DFT results

With r2SCAN+rVV10, we obtain for intermetallic Ta5W (C2/m, no. 12) an average volume per atom of 17.5 Å^3/atom. With r2SCAN+U, we obtain for lutetium vanadium oxide (LuV2O6) (P-1, no. 2) an average volume per atom of 11.7 Å^3/atom. Calculations on copper tantalum sulfide (CuTaS3) (Pnma, no. 62) with r2SCAN yield an average volume per atom of 19.9 Å^3/atom. As measured, it has a volume of 19.80 Å³/atom (diffraction). With HSE06, we obtain for HgLi2SiTe4 (I-42m, no. 121) an average volume per atom of 30.4 Å^3/atom. With r2SCAN, we obtain for LaPt2Al2 (P4/nmm) (no spin) an average volume per atom of 19.6 Å^3/atom. Calculations on niobium vanadium oxide (NbV3O8) (Pmma, no. 51) with r2SCAN+U yield an average volume per atom of 10.5 Å^3/atom. With r2SCAN+rVV10, we obtain for Ga3CuAs2Se2 (P-4m2, no. 115) an average volume per atom of 22.0 Å^3/atom. Calculations on bismuth zinc oxide (Bi2ZnO5) (Pbca, no. 61) with r2SCAN yield an average volume per atom of 13.9 Å^3/atom. Calculations on β-lead tellurite with r2SCAN yield an average volume per atom of 17.3 Å^3/atom. As measured, PbTeO3 (C2/c) has a volume of 17.46 Å³/atom (295 K, diffraction). Calculations on scandium vanadium oxide (Sc7V9O24) (P1, no. 1) with r2SCAN+rVV10 yield an average volume per atom of 10.9 Å^3/atom. Calculations on barium zinc oxysulfide (BaZnOS) (Cmcm, no. 63) with r2SCAN yield an average volume per atom of 19.5 Å^3/atom. In experiments on it, the volume is 19.47 Å³/atom (240 K, diffraction). Calculations on copper magnesium indium selenide (CuMg2InSe4) (Cm, no. 8) with r2SCANh yield an average volume per atom of 25.4 Å^3/atom. With r2SCAN+U, we obtain for sodium lanthanum sulfide (NaLa4S5) (I4/m, no. 87) an average volume per atom of 25.3 Å^3/atom. Calculations on iron aluminum silicide (Fe4AlSi3) (P4/mmm, no. 123) with r2SCAN yield an average volume per atom of 10.3 Å^3/atom. Calculations on Cu5GeP (P4/mmm, no. 123) with r2SCAN yield an average volume per atom of 12.9 Å^3/atom. Calculations on AlCuSeS (I212121, no. 24) with r2SCAN+rVV10 yield an average volume per atom of 19.7 Å^3/atom. Calculations on lithium scandium oxide (LiSc3O4) (I4/mmm, no. 139) with r2SCAN yield an average volume per atom of 10.3 Å^3/atom. With HSE06, we obtain for TiBaOF4 (Pbcn, no. 60) an average volume per atom of 15.7 Å^3/atom. When TiBaOF4 (Pbcm) is measured, the volume is 14.02 Å³/atom (diffraction). With r2SCAN, we obtain for orthorhombic perovskite cadmium hafnate an average volume per atom of 12.4 Å^3/atom. Calculations on intermetallic YHfSn (I4/mmm, no. 139) with r2SCAN yield an average volume per atom of 25.9 Å^3/atom. Calculations on manganese iron silicide (MnFeSi2) (Fm-3m, no. 225) with r2SCAN yield an average volume per atom of 10.3 Å^3/atom. With r2SCAN, we obtain for intermetallic Zr4Co2In4Sn (Cmmm, no. 65) an average volume per atom of 20.4 Å^3/atom. With r2SCAN+rVV10, we obtain for bismuth platinum selenide (BiPtSe) (P213, no. 198) an average volume per atom of 22.6 Å^3/atom. Calculations on strontium calcium oxide (Sr2CaO3) (P-3m1, no. 164) with r2SCAN yield an average volume per atom of 16.0 Å^3/atom.